Computed values

K2Al2Sb2O9 [P-3c1]; r2SCAN meta-GGA; enthalpy of formation -2.1 eV per atom
Ce3CdAlS7 (cerium cadmium aluminum sulfide) [P6_3]; r2SCAN meta-GGA (remark: the magnetic order is undecided); total magnetic moment per atom 0.2 μB per atom
La3Se2F2 [R-3m]; r2SCAN meta-GGA; compression modulus 77 GPa
Al2Si2O7 [C2/c]; DD-RSH-CAM; calculated excess of the smallest direct bandgap over the fundamental bandgap at the DD-RSH-CAM level 0.00 eV
Rb2AgTaO4 (rubidium silver tantalum oxide) [P4/mmm]; HSE06 hybrid DFT; calculated band gap Eg 3.5 eV
BaMg3Ga2Ge2O10Cl2 [C2]; r2SCAN meta-GGA; compression modulus 87 GPa
CaTbGaTe4 (calcium terbium gallium telluride) [Pnma]; r²SCAN+rVV10 (remark: 4f moments left out); total magnetic moment per atom 0.0 μB per atom
InSbTe3 [P321]; r²SCAN+rVV10; total magnetic moment per atom 0.0 μB per atom
Ca5In2Te6 (calcium indium telluride) [R-3m]; r2SCAN meta-GGA; V/N 33 Å^3/atom
Al5Ta24Se49 (aluminum tantalum selenide) [Cm]; r²SCAN+D4; density 8.25 g/cc; formation energy with respect to competing phases 39 meV per atom; Fermi-level density of states 0.28 per eV per atom
Tl3Al5O12 [Ia-3d], neutral O vacancy; r2SCAN meta-GGA; change in total cell magnetization due to one vacancy 0.00 μ_B
intermetallic Hf2TiOs2Pd2 [I4/mmm]; DFT (PBEsol); V/N 16 Å^3/atom
Sr3Y(BO3)3 (BOYS) [R-3]; HSE06 hybrid DFT; enthalpy of formation -3.0 eV per atom
Li4Ca4Si2S5 [R-3m]; r2SCAN meta-GGA; shear modulus 38 GPa; Young's modulus of elasticity 92 GPa
Pb2SbF7 [Cmc21]; r2SCAN meta-GGA; calculated band gap Eg 4.9 eV
TaMnSi4 [P4/mmm]; r2SCAN meta-GGA (remark: the magnetic order is undecided); total magnetic moment per atom 0.0 μB per atom
ordered Sb2Se1.5S1.5 [P2_1/m], (10-3) facet; r²SCAN+rVV10; surface energy γ 0.3 J m-2
HfCoGe (hafnium cobalt germanide) [Pnma], (201) facet; r2SCAN meta-GGA; E_vac − EF 4.0 eV
Cu16Zn8GeSi8Te15S16 [P1]; r²SCANh; total magnetic moment per atom 0.0 μB per atom
Zr2N (zirconium nitride) [Fd-3m], (111) facet; r2SCAN meta-GGA; surface energy γ 2.0 J m-2
CuIn5S8 [F-43m]; r2SCAN meta-GGA; enthalpy of formation -0.7 eV per atom
CaMgTeSe [R3m]; r²SCAN+rVV10; V/N 26 Å^3/atom
CuMgVO4 (copper magnesium vanadium oxide) [Imma]; r²SCAN+U; calculated minimum direct band gap 0.84 eV
Y2HfN3 [P-3m1]; r2SCAN meta-GGA; enthalpy of formation -2.0 eV per atom
KCu3S2 (potassium copper sulfide) [P-3m1]; HSE06 hybrid DFT; calculated band gap Eg 2.4 eV; vs observed: KCu3S2 (C2/m): band gap = 1.46 eV (powder, UV-vis absorption)
CdBeSe2 (cadmium beryllium selenide) [Cc]; r²SCAN+rVV10; density 5.29 g/cc; formation energy with respect to competing phases 21 meV per atom; atomisation energy per atom 3.47 eV per atom
BaLaGaTaN3 [P4/nmm]; a learned potential, on a structure that the potential relaxed and DFT didn't; MLIP-relaxed volume (no DFT relaxation) 19.05 Å^3/atom; MLFF formation energy E_form of the MLFF-optimised structure without DFT re-optimisation -1.175 eV per atom; energy relative to competing phases from a machine-learning potential, on a geometry optimized with the potential but not with DFT 63 meV per atom
Rb4NaVWO4F8 [P21/m], (111) surface; r²SCAN+rVV10; surface energy γ 0.4 J m-2
BiMg4Al5Te10 (bismuth magnesium aluminum telluride) [P1]; HSE06 hybrid DFT; calculated band gap Eg 2.5 eV
AgMg3GaTe5 (silver magnesium gallium telluride) [C222_1]; HSE06 hybrid DFT; calculated band gap Eg 2.2 eV
La6Ir3O [Cmc21]; r2SCAN meta-GGA; elongation of the Wulff polyhedron 1.03; degree of flatness of the equilibrium particle shape 1.15; surface area fraction of the dominant form on the equilibrium crystal shape 31 %; ⟨γ⟩_Wulff 0.81 J m-2; energy of formation of a 5 nm nanocrystal -1.007 eV per atom; particle sphericity from the Wulff construction 0.95
Hf4MoC5 (hafnium molybdenum carbide) [C2/m]; r2SCAN meta-GGA; compression modulus 265 GPa